Simulation summary

According to AM05, In₂La₃ (I4/mmm) has a volume of 30.4 Å³ per atom.
According to r2SCAN+rVV10, In₂CO (R3̄m) has a volume of 14.6 Å³ per atom.
According to SevenNet-l3i5 (machine-learned potential), CaRu2SiGe (I4mm) has a volume of 17.9 Å³ per atom.
According to MACE-MPA-0 (machine-learned potential), Nb2Ru3Sn2 (R3m) has a volume of 17.6 Å³ per atom.
According to r2SCAN+D3(BJ), LuAgSSe (R-3m) (-1.5% biaxial strain in the (11-20) plane) has a volume of 21.9 Å³ per atom.
According to SevenNet-0 (machine-learned potential), Mg2AlNbO6 (R3) has a volume of 10.4 Å³ per atom.
According to HSE12, C11b AlCr₂ (I4/mmm) (uniaxially strained by +1% along [100]) has a volume of 12.2 Å³ per atom.
According to SOGGA, SnTi3C2Ge2 (Pmm2) has a volume of 17.7 Å³ per atom.
According to GGA-PBEsol, AgY₂P₂O (C2/m) has a volume of 17.9 Å³ per atom.
At the MACE-MPA-0+D3(BJ) (machine-learned potential) level, magnesium gallate (Cmcm) shows a volume of 9.5 Å³ per atom.
At the EAM (force field) level, WTa₄ (R3̄m) shows a volume of 17.5 Å³ per atom.
At the BLYP level, CaIn2O4 (Cmcm) (+1.5% biaxial strain in the (100) plane) shows a volume of 14.1 Å³ per atom.
According to MACE-MPA-0 (machine-learned potential), MgRuGa (Pmmm) (+0.8% biaxial strain in the (100) plane) has a volume of 18.8 Å³ per atom.
At the GGA-PBEsol level, MnTiBaP₂O (Pmmm) shows a volume of 17.3 Å³ per atom.
According to PET-MAD-S 1.6 (machine-learned potential), Li₃Cl₂At (Imm2) (biaxially strained by +2.4% in the (001) plane) has a volume of 25.0 Å³ per atom.
At the PET-MAD-S 1.6 (machine-learned potential) level, GaInSc₄ (Amm2) shows a volume of 21.7 Å³ per atom.
According to PET-OMAD-S (machine-learned potential), MgPt6Pd (Fm-3m) has a volume of 14.9 Å³ per atom.
According to r²SCAN, SnSe2 (Pa-3) has a volume of 29.7 Å³ per atom. In the lab, SnSe2 (P-3m1) shows a volume of 25.73 Å³/atom (diffraction).
At the HSE level, TiSi2-type titanium digermanide (biaxially strained by +1% in the (100) plane) shows a volume of 15.9 Å³ per atom. Measurements on unstrained TiGe2 (Fddd) find a volume of 15.97 Å³/atom (diffraction).
At the HSEsol level, Ga₂Ni₂MgLa (P3̄m1) shows a volume of 17.6 Å³ per atom.
According to PET-OMat-S (machine-learned potential), GaNb₂SnSb₂ (P4̄m2) has a volume of 20.8 Å³ per atom.
At the DFT-LDA level, Al₂InAs₃ (I4̄m2) shows a volume of 23.9 Å³ per atom.
At the SCAN level, Na₂CsSb (Fm3̄m) shows a volume of 32.6 Å³ per atom.
According to r²SCAN, MoNbTiN₃ (Cm) has a volume of 10.2 Å³ per atom.
According to AM05, Pb₅S₂Se₃ (I4/mmm) has a volume of 27.5 Å³ per atom.
According to N12, C15 CuBe₂ has a volume of 8.9 Å³ per atom.
At the HSE level, NaBrF2 (P63/mmc) shows a volume of 18.6 Å³ per atom.
According to HSEsol, Nb2TaIr (P42/mmc) has a volume of 16.6 Å³ per atom.
At the GGA-PBEsol level, FeRuSc₂ (P4/mmm) shows a volume of 15.5 Å³ per atom.
At the GGA-PBEsol level, MgPb2Se3 (P-3m1) shows a volume of 25.7 Å³ per atom.
According to MACE-MPA-0+D3(BJ) (machine-learned potential), Sc₄CaSrO₈ (F4̄3m) has a volume of 13.8 Å³ per atom.
At the SevenNet-0 (machine-learned potential) level, Cu3Ge (Pm-3m) shows a volume of 12.7 Å³ per atom.